indium monosulfide in R-3m, rhombohedral, (0001) in-plane biaxial strain of -1% | r²SCAN+D4 | calculated smallest direct gap: 1.397 eV [experimental value: unstrained InS (Pnnm): smallest direct gap 2.45 eV (single crystal, 290 K, electroreflectance)]
Al1 As1 Ga1 P1 in R3m, rhombohedral, uniaxial strain ε = -2% along [0001] | PBEsol on HSE06 bands+SOC | orientation-averaged electron mobility at 300 K: 1300 cm²/Vs | μe along the stress axis at 300 K: 694.8 cm²/Vs | electron mobility μe at 300 K averaged over directions normal to the stress axis: 1602 cm²/Vs | μp at 300 K (isotropic average): 328.4 cm²/Vs | longitudinal hole mobility μh (along the stress, T = 300 K): 680.1 cm²/Vs | average hole mobility perpendicular to the stress at 300 K: 152.5 cm²/Vs
Sr2ZrTiO6 in C2/m, +1.6% biaxial strain in the (001) plane, other dimensions held | rigid-ion Morse (force field) | strain energy per atom: 7.617 meV/atom | mean in-plane stress σ∥ (positive = tensile): 5.648 GPa
Ag1 Ca2 Sb1 in Fm-3m, cubic | DFT (PBEsol) | mean atomic volume: 25.6 Å³/atom
Ag1 Au1 Ba1 Ca1 in Amm2, orthorhombic | PET-OMAD-S (machine-learned potential) (remark: without LO-TO splitting) | maximum zone-center phonon frequency (no LO-TO splitting): 151 1/cm
Au3 Sn4 in C2/m, monoclinic | r2SCAN meta-GGA (remark: without LO-TO splitting) | maximum zone-center phonon frequency (no LO-TO splitting): 143 1/cm
Cu1 O6 Sc3 in P-1, triclinic, (010) in-plane biaxial strain of +3% | r2SCAN meta-GGA | strain energy per atom: 20.29 meV/atom | mean in-plane stress σ∥ (positive = tensile): 9.527 GPa
N4 Ti1 Y3 in Pm, monoclinic | DFT (PBEsol) | compression modulus: 139 GPa
Ge2 La1 Si1 Zn1 in I4mm, tetragonal | r2SCAN meta-GGA | mean atomic volume: 20.2 Å³/atom
HfZrMn2Fe2P4 in C222 | HSE06 hybrid DFT | average DOS within approximately ±0.4 eV of the Fermi level: 0.288 states/eV per atom | G_VRH: 144.5 GPa | Young's modulus (Voigt–Reuss–Hill average): 360.0 GPa | maximum zone-centre phonon frequency ω_max of the modelled cell: 486.6 1/cm | energy relative to the composition-weighted average of ZrMnFeP2 and HfMnFeP2 in their I-4m2 forms: 0.542 meV/atom | polycrystalline Poisson's ratio ν (Hill average): 0.246
Ba1 I1 Na1 O6 Sr1 in R3, rhombohedral | HSE06 hybrid DFT | calculated bandgap energy: 4.07 eV
Na4GaBr5 in I4/m | HSE06 hybrid DFT | calculated smallest direct gap: 3.822 eV
Pd2AgZn in Fm-3m, at 16 GPa | PET-OMAD-S (machine-learned potential) | lowest ω_opt(Γ) (< 0 if imaginary): 180.3 1/cm
Al2 Sc1 Ti1 Zn4 in P4/mmm, tetragonal | DFT (PBEsol) | lowest ω_opt(Γ) (< 0 if imaginary): 17.04 1/cm
Ba1 Ge1 Pt1 Sr1 in R3m, rhombohedral | HSE06 hybrid DFT | average DOS within approximately ±0.2 eV of the Fermi level: 0.490 states/eV per atom | mean carrier speed at the Fermi energy: 3.653 10⁵ m/s
SnSi6C in Pm, -0.75% biaxial strain in the (100) plane | GFN1-xTB (tight binding) (remark: without LO-TO splitting) | maximum zone-center phonon frequency (no LO-TO splitting): 616 1/cm
Ca1 In1 Ni2 Zn2 in P-3m1, trigonal | MACE-MPA-0 (machine-learned potential) | lowest ω_opt(Γ) (< 0 if imaginary): 82.18 1/cm
Mn2 S4 Sn1 in Cmmm, orthorhombic | DFT (PBEsol) | lowest ω_opt(Γ) (< 0 if imaginary): 69.65 1/cm
Mg1 O4 Sr1 in C2, monoclinic | MACE-MPA-0 (machine-learned potential) | G_VRH: 36.05 GPa | Young's modulus (Voigt–Reuss–Hill average): 95.62 GPa | polycrystalline Poisson's ratio ν (Hill average): 0.326 | aggregate compressional wave velocity VP: 6.036 km s⁻¹ | polycrystalline transverse sound velocity: 3.066 km s⁻¹ | ΘD (elastic): 438.5 K
Hf2 Se3 Te1 in P3m1, trigonal, uniaxial strain ε = -1.5% along [1-100] | rVV10 | calculated bandgap energy: 0.00 eV
Si2STe3 in Cm | DFT-LDA (remark: doubtful: the gap is so narrow that the bands may be inverted) | direction-averaged hole mass mh (harmonic mean): 0.900 m_0
Ba2TiPdO6 in Fm-3m | DD-RSH-CAM | calculated bandgap energy: 2.52 eV
KAsS2 in P-3m1 | r2SCAN meta-GGA | lowest ω_opt(Γ) (< 0 if imaginary): -76.78 1/cm | average high-frequency dielectric constant: 9.170 | directionally averaged long-wavelength refractive index: 3.028
Co1 Hf4 P1 in I422, tetragonal | DFT (PBEsol) (remark: doubtful) | ρab (phonon-limited, 300 K): 156.9 μΩ·cm | c-axis resistivity due to electron-phonon scattering at 300 K: 117.1 μΩ·cm | electron-phonon coupling constant λ: 0.913 | electron mean free path at 300 K: 1.405 nm